| compound | symmetry | system | functional | remark | result | experimental value |
|---|---|---|---|---|---|---|
| Nb3Sb2Te5 | I-43m, no. 217 | P_Te center (4-fold site), 1 in every 20 substituted | hybrid DFT (HSE06) | - | computed largest eigenvalue gap in the neighborhood of the Fermi level 1.128 eV; computed HOMO-LUMO energy gap ΔE_HL 0.000 eV | - |
| GaAl4P2Sb3 | Imm2, no. 44 | neutral V_Sb center (next to 4 Al), 30-atom simulation cell | HSEsol | - | computed largest eigenvalue gap in the neighborhood of the Fermi level 0.460 eV; computed HOMO-LUMO energy gap ΔE_HL 0.403 eV; M_tot per cell 1 Bohr magnetons; maximum local spin moment 0.152 Bohr magnetons | - |
| SrCO3 | Imm2, no. 44 | neutral V_O center (4-fold site), 30-atom simulation cell | r2SCAN+D4 | - | computed largest eigenvalue gap in the neighborhood of the Fermi level 3.374 eV; computed HOMO-LUMO energy gap ΔE_HL 3.374 eV | - |
| Sc2In2Al3N7 | R-3m, no. 166 | Si_Al center (site 1 of 2), with 11.1% silicon | hybrid DFT (HSE06) | - | computed largest eigenvalue gap in the neighborhood of the Fermi level 2.227 eV; computed HOMO-LUMO energy gap ΔE_HL 0.000 eV | - |
| GaAl2B2N5 | Imm2, no. 44 | - | DFT-LDA | - | computed largest eigenvalue gap in the neighborhood of the Fermi level 2.756 eV; computed HOMO-LUMO energy gap ΔE_HL 2.756 eV | - |
| M'-YTaO4 | - | Rh_Y center, 1 in every 4 substituted | optB88-vdW | - | computed largest eigenvalue gap in the neighborhood of the Fermi level 1.638 eV; computed HOMO-LUMO energy gap ΔE_HL 1.638 eV | YTaO4 (P2/c): optical gap 5.1 eV (at an unstated temperature, from absorption and luminescence, on a powder) |
| K3WO3F3 | R3, no. 146 | - | RS-DDH | - | computed largest eigenvalue gap in the neighborhood of the Fermi level 8.584 eV; computed HOMO-LUMO energy gap ΔE_HL 8.584 eV | K3WO3F3 (phase not stated): band gap 4.3 eV (single crystal, inter-band transition energy) |
| Bi2Ge2O7 | C2/m, no. 12 | - | DFT (r2SCAN) | - | computed largest eigenvalue gap in the neighborhood of the Fermi level 2.425 eV; computed HOMO-LUMO energy gap ΔE_HL 2.425 eV | - |
| wurtzite-stannite Cu2ZnSiSe4 | - | Cd_Zn center, with 12.5% cadmium | hybrid DFT (HSE06) | - | computed largest eigenvalue gap in the neighborhood of the Fermi level 1.668 eV; computed HOMO-LUMO energy gap ΔE_HL 1.668 eV | undoped Cu2ZnSiSe4 (wurtz-stannite, Pmn21): band gap 2.2 eV (indirect, E parallel to c, extrapolated to 0 K) |
| spinel Mg2SiO4 | - | Pb_Si center, 1 in every 8 substituted | DD-r2SCANH | - | computed largest eigenvalue gap in the neighborhood of the Fermi level 6.396 eV; computed HOMO-LUMO energy gap ΔE_HL 6.396 eV | undoped Mg2SiO4 (Pnma): optical gap 8.4 eV (optical absorption and reflectivity) |
| alpha-NiMoO4 | - | Ga_Ni center (site 1 of 2), 1 in every 4 substituted | hybrid DFT (HSE06) | - | computed largest eigenvalue gap in the neighborhood of the Fermi level 3.239 eV; computed HOMO-LUMO energy gap ΔE_HL 0.000 eV; M_tot per cell 5 Bohr magnetons; maximum local spin moment 1.730 Bohr magnetons | undoped NiMoO4 (C2/m): band gap 2.2 eV |
| K2SnHfSe4 | P2/m, no. 10 | Sb_Sn center, 1 in every 4 substituted | DFT (r2SCAN) | - | computed largest eigenvalue gap in the neighborhood of the Fermi level 0.568 eV; computed HOMO-LUMO energy gap ΔE_HL 0.000 eV | - |
| Ge8SSe3Te4 | Pm, no. 6 | neutral S_Ge center (site 4 of 8), 32-atom simulation cell | hybrid DFT (HSE06) | - | computed largest eigenvalue gap in the neighborhood of the Fermi level 0.444 eV; computed HOMO-LUMO energy gap ΔE_HL 0.444 eV | - |
| NaScBi2O6 | R3, no. 146 | Sb_Bi center (site 1 of 2), 1 in every 8 substituted | BEEF-vdW | - | computed largest eigenvalue gap in the neighborhood of the Fermi level 0.845 eV; computed HOMO-LUMO energy gap ΔE_HL 0.845 eV | - |
| WMo3S6Te2 | Pm, no. 6 | neutral Te_i center, 24-atom simulation cell | revM06 | doubtful: the cells may differ in a second way, such as a distortion that only some of them made, so their differences needn't come from the stated change | computed largest eigenvalue gap in the neighborhood of the Fermi level 2.269 eV; computed HOMO-LUMO energy gap ΔE_HL 2.269 eV | - |
| SrGe2 | Pnma, no. 62 | Ca_Sr center (9-fold site), 1 in every 8 substituted | TM | - | computed largest eigenvalue gap in the neighborhood of the Fermi level 0.403 eV; computed HOMO-LUMO energy gap ΔE_HL 0.403 eV | - |
| HfTi5N4O6 | Cm, no. 8 | Zr_Ti center (site 2 of 5), 1 in every 15 substituted | hybrid DFT (HSE06) | - | computed largest eigenvalue gap in the neighborhood of the Fermi level 2.986 eV; computed HOMO-LUMO energy gap ΔE_HL 2.986 eV | - |
| InAl3P2As2 | R3m | Se substituting for P (site 3 of 4), 25% Se | hybrid DFT (HSE06) | - | computed largest eigenvalue gap in the neighborhood of the Fermi level 0.852 eV; computed HOMO-LUMO energy gap ΔE_HL 0.000 eV | - |
| Li3H3N2 | Pm, no. 6 | S_N center (4-fold site), 1 in every 8 substituted | DD-r2SCANH | doubtful: a hybrid seldom loses a moment, so this one has probably kept a false state from its start | computed largest eigenvalue gap in the neighborhood of the Fermi level 3.164 eV; computed HOMO-LUMO energy gap ΔE_HL 0.000 eV; M_tot per cell 0.000 Bohr magnetons; maximum local spin moment 0.000 Bohr magnetons | - |
| O1-NiO2 | - | Br_O center, with 8.33% bromine | PBEsol0 | - | computed largest eigenvalue gap in the neighborhood of the Fermi level 0.856 eV; computed HOMO-LUMO energy gap ΔE_HL 0.000 eV; M_tot per cell 1 Bohr magnetons; maximum local spin moment 0.510 Bohr magnetons | - |
| CaBiO3 | R3, no. 146 | Sn_Bi center (site 1 of 2), 1 in every 6 substituted | hybrid DFT (HSE06) | doubtful: the cell isn't fully relaxed | computed largest eigenvalue gap in the neighborhood of the Fermi level 1.542 eV; computed HOMO-LUMO energy gap ΔE_HL 1.032 eV; M_tot per cell 1 Bohr magnetons; maximum local spin moment 0.171 Bohr magnetons | - |
| ZnS | Cm | Se substituting for Zn (site 2 of 5), 1 in 15 | r2SCAN+rVV10 | - | computed largest eigenvalue gap in the neighborhood of the Fermi level 1.540 eV; computed HOMO-LUMO energy gap ΔE_HL 1.540 eV | undoped ZnS (sphalerite, F-43m): band gap 3.6 eV |
| TiSi4C5 | Imm2, no. 44 | - | DD-PBE0 | - | computed largest eigenvalue gap in the neighborhood of the Fermi level 1.974 eV; computed HOMO-LUMO energy gap ΔE_HL 1.974 eV | - |
| Rb2CdPb | Cmcm, no. 63 | - | M05 | - | computed largest eigenvalue gap in the neighborhood of the Fermi level 1.001 eV; computed HOMO-LUMO energy gap ΔE_HL 1.001 eV | - |
| RbScHgF6 | P312, no. 149 | - | hybrid DFT (HSE06) | - | computed largest eigenvalue gap in the neighborhood of the Fermi level 5.405 eV; computed HOMO-LUMO energy gap ΔE_HL 5.405 eV | - |
| Ta2O5 | Pmmn, no. 59 | - | r2SCAN+rVV10 | - | computed largest eigenvalue gap in the neighborhood of the Fermi level 2.824 eV; computed HOMO-LUMO energy gap ΔE_HL 2.824 eV | Ta2O5 (phase not stated): band gap 4.0 eV (n-type) |
| hexagonal Ga2S3 | - | - | MGGAC | - | computed largest eigenvalue gap in the neighborhood of the Fermi level 2.952 eV; computed HOMO-LUMO energy gap ΔE_HL 2.952 eV | Ga2S3 (Cc): band gap 3.2 eV |
| KNa2Ag3P2 | R-3m, no. 166 | neutral V_Na center, 32-atom simulation cell | hybrid DFT (HSE06) | - | computed largest eigenvalue gap in the neighborhood of the Fermi level 1.141 eV; computed HOMO-LUMO energy gap ΔE_HL 0.000 eV | - |
| YF3 | P-3c1, no. 165 | - | r2SCAN+D3(BJ) | - | computed largest eigenvalue gap in the neighborhood of the Fermi level 8.498 eV; computed HOMO-LUMO energy gap ΔE_HL 8.498 eV | - |
| PbCo2F6 | P-31m, no. 162 | neutral Pb_i center, 27-atom simulation cell | DFT-LDA | - | computed largest eigenvalue gap in the neighborhood of the Fermi level 0.254 eV; computed HOMO-LUMO energy gap ΔE_HL 0.000 eV | - |
| HfSnS4 | C2/m | Bi substituting for Sn, 1 in 6 | rev-vdW-DF2 | - | computed largest eigenvalue gap in the neighborhood of the Fermi level 0.527 eV; computed HOMO-LUMO energy gap ΔE_HL 0.000 eV | - |
| Ba2Se3 | I4_1md, no. 109 | - | hybrid DFT (HSE06) | - | computed largest eigenvalue gap in the neighborhood of the Fermi level 1.645 eV; computed HOMO-LUMO energy gap ΔE_HL 1.645 eV | - |